First-principles data

KCuWN2 in P-4m2 was studied in GGA-PBE, where its mean atomic volume equals 17.1 Å^3/atom. Within GGA-PBE, L10-ordered MnGa (at 3 GPa) is found to have a mean atomic volume of 13.2 Å^3/atom. scheelite SrWO4 in I41/a (-1.5% biaxial strain in the (001) plane) was studied in r²SCAN, where its mean atomic volume equals 14.5 Å^3/atom. Within GGA-PBEsol, ordered ZnSe₀.₇₅Te₀.₂₅ in Cm, monoclinic is found to have a mean atomic volume of 23.7 Å^3/atom. MgCdZn₂Te₄ in Cm, monoclinic (+2.25% biaxial strain in the (001) plane) was studied in PBE+D3(BJ), where its mean atomic volume equals 31.3 Å^3/atom. Within GGA-PBEsol, ScInN2 in P4/mmm (+1.2% uniaxial strain along [110]) is found to have a mean atomic volume of 12.0 Å^3/atom. Within PET-OMat-S+D3(BJ) (machine-learned potential), 2H-SnS₂ in P3̄m1, trigonal is found to have a mean atomic volume of 22.6 Å^3/atom. Within GGA-PBEsol, ZnGeN2 in Pmn21 is found to have a mean atomic volume of 11.6 Å^3/atom. Experiment gives ZnGeN2 (Pna21) a volume of 11.40 Å³/atom (diffraction). Within vdW-DF-C09, In4Ga2AsSb5 in P3m1 is found to have a mean atomic volume of 32.2 Å^3/atom. Within GGA-PBEsol, ordered Si₀.₁Ge₀.₉ in R3m, rhombohedral is found to have a mean atomic volume of 22.5 Å^3/atom. Within PET-OMat-S (machine-learned potential), TeMoO₆ in P4/mmm, tetragonal (at 5 GPa) is found to have a mean atomic volume of 13.5 Å^3/atom. ordered Ge₀.₅Si₀.₅O₂ in F4̄3m, cubic was studied in r²SCAN, where its mean atomic volume equals 19.0 Å^3/atom. ordered Ga₀.₅Al₀.₅N in P4/mmm, tetragonal was studied in r²SCAN, where its mean atomic volume equals 8.8 Å^3/atom. Within SCAN, Ga4Al3PAs6 in R3m is found to have a mean atomic volume of 22.4 Å^3/atom. TiSnS₄ in Cmmm, orthorhombic was studied in GGA-PBE, where its mean atomic volume equals 22.1 Å^3/atom. Within EAM (force field), Cu3Au-type PdAu₃ is found to have a mean atomic volume of 16.4 Å^3/atom. Within GGA-PBE, GeCTe4 in Cc is found to have a mean atomic volume of 33.1 Å^3/atom. Within SevenNet-0 (machine-learned potential), HgZnSeTe in R3m, rhombohedral is found to have a mean atomic volume of 30.1 Å^3/atom. Within GGA-PBEsol, alpha-GeTe in R3m (-1% biaxial strain in the (0001) plane) is found to have a mean atomic volume of 25.7 Å^3/atom. When unstrained GeTe (Fm-3m) is measured, the volume is 27.16 Å³/atom (diffraction). AgLiCuS2 in I-4m2 (at 4 GPa) was studied in GGA-PBEsol, where its mean atomic volume equals 14.8 Å^3/atom. Within GGA-PBEsol, PtSnO₂ in R3̄m, rhombohedral is found to have a mean atomic volume of 14.5 Å^3/atom. Within r²SCAN+rVV10, ZnSn₃O₄ in P4mm, tetragonal is found to have a mean atomic volume of 17.0 Å^3/atom. InTl₂GaSe₄ in P2/m, monoclinic (+1.5% biaxial strain in the (001) plane) was studied in GGA-PBEsol, where its mean atomic volume equals 25.4 Å^3/atom. PbZnSe2 in R-3m was studied in SevenNet-l3i5 (machine-learned potential), where its mean atomic volume equals 24.2 Å^3/atom. ordered Hf₀.₅Zr₀.₅O₂ in P4̄m2, tetragonal (+1% uniaxial strain along [001]) was studied in PET-OMAD-S (machine-learned potential), where its mean atomic volume equals 11.1 Å^3/atom. Sn₂Ge₅Pb in R3m, rhombohedral was studied in GFN1-xTB (tight binding), where its mean atomic volume equals 28.3 Å^3/atom. LiFeTaO₄ in P4₁22, tetragonal was studied in PBE+U, where its mean atomic volume equals 11.7 Å^3/atom. Within PBE+D3(BJ), Bi2Sr2MgCu2O8 in I4/mmm is found to have a mean atomic volume of 13.8 Å^3/atom. Within GGA-PBEsol, IrCoSi₂ in P2₁, monoclinic (+2% uniaxial strain along [100]) is found to have a mean atomic volume of 12.1 Å^3/atom. ordered PbS₀.₅Te₀.₅ in C2/m, monoclinic was studied in PET-OMat-S (machine-learned potential), where its mean atomic volume equals 37.5 Å^3/atom. β-Ca was studied in PET-MAD-S 1.6 (machine-learned potential), where its mean atomic volume equals 42.8 Å^3/atom. Experimentally, Ca (Fm-3m) has a volume of 43.93 Å³/atom (298 K, diffraction). Sc6InN7 in R-3m (at 4 GPa) was studied in optB88-vdW, where its mean atomic volume equals 11.5 Å^3/atom.